First-principles data

[r²SCAN+D3(BJ)] C18H12N6NiS4 [P-1], at 3 GPa: cell volume per atom = 11 Å³/atom [expt.: C18H12N6NiS4 (P-1) at ambient pressure: volume = 12.44 Å³/atom (100 K, diffraction)]